Calculated properties

Compound & Space group & experiment & Functional & Result \\
\hline
Au$_{2}$Y & I4/mmm, No. 139 & a = 3.691, c = 8.959 Å (MoSi2 type) & DFT-HSE06 & unit-cell parameter a 3.731 Å; length of lattice vector c 9.021 Å \\
olivine MgLiPO$_{4}$ & - & a = 10.147, b = 5.909, c = 4.692 Å (diffraction, on the paper's own axes) & DFT-PBE & unit-cell parameter a 10.258 Å; cell length b 5.969 Å; length of lattice vector c 4.735 Å \\
FeLa$_{4}$Sb$_{2}$S$_{10}$ & Pbcm, No. 57 & a = 15.066, b = 7.59, c = 13.341 Å (293 K, diffraction, on the paper's own axes) & BLYP & unit-cell parameter a 15.559 Å; cell length b 7.913 Å; length of lattice vector c 13.520 Å \\
zincblende GaSb & - & a = 6.09 Å (single crystal, 300 K) & AM05 & unit-cell parameter a 6.126 Å \\
Nd$_{10}$OSe$_{14}$ & I4$_{1}$/acd, No. 142 & a = 15.598, c = 20.629 Å (293 K, diffraction) & LAK & unit-cell parameter a 15.942 Å; length of lattice vector c 21.134 Å \\
monoclinic TlGaSe2 & C2/c & a = 10.772, b = 10.771, c = 15.636 Å (monoclinic layered, literature crystal structure, on the paper's own axes) & DFT-r2SCAN & unit-cell parameter a 10.846 Å; cell length b 10.849 Å; length of lattice vector c 15.787 Å; angle β between lattice vectors a and c 99.77 degrees \\
H4B2O4 & P21/c & - & optB88-vdW & unit-cell parameter a 7.247 Å; cell length b 7.652 Å; length of lattice vector c 6.907 Å; angle β between lattice vectors a and c 114.56 degrees \\
YbPO4 & I41/amd & a = 6.816, c = 5.966 Å (tetragonal) & r2SCAN+D4 & unit-cell parameter a 6.804 Å; length of lattice vector c 5.957 Å \\
orthorhombic Mo$_{2}$C & - & a = 4.737, b = 6.032, c = 5.202 Å (powder XRD, on the paper's own axes) & PBE0 & unit-cell parameter a 4.691 Å; cell length b 5.998 Å; length of lattice vector c 5.186 Å \\
SrSeO$_{4}$ & P2$_{1}$/c, No. 14 & b = 7.34 Å (single crystal, single-crystal X-ray diffraction, on the paper's own axes) & rVV10 & unit-cell parameter a 6.937 Å; cell length b 7.406 Å; length of lattice vector c 8.736 Å; angle β between lattice vectors a and c 127.20 degrees \\
Sm2O3 & C2/m & a = 14.16, b = 3.621, c = 8.84 Å (powder X-ray diffraction, on the paper's own axes) & r2SCANh & unit-cell parameter a 14.211 Å; cell length b 3.608 Å; length of lattice vector c 8.844 Å; angle β between lattice vectors a and c 99.91 degrees \\
bcc Fe & Im-3m & a = 2.866 Å (α, cI2, 298 K) & revPBE+D3 & unit-cell parameter a 2.804 Å \\
NiYGe$_{3}$ & Cmmm, No. 65 & a = 4.06, b = 21.529, c = 4.063 Å (SmNiGe3-type orthorhombic, powder XRD, on the paper's own axes) & revPBE & unit-cell parameter a 4.144 Å; cell length b 21.809 Å; length of lattice vector c 4.127 Å \\
tetragonal BiOCl & - & a = 3.891, c = 7.369 Å (tetragonal) & r2SCAN+D3 & unit-cell parameter a 3.886 Å; length of lattice vector c 7.393 Å \\
Ge-I & - & a = 5.658 Å (diamond, table headed low temperature) & B3LYP & unit-cell parameter a 5.768 Å \\
chalcopyrite InCuTe$_{2}$ & - & a = 6.179, c = 12.36 Å & B3LYP & unit-cell parameter a 6.368 Å; length of lattice vector c 12.767 Å \\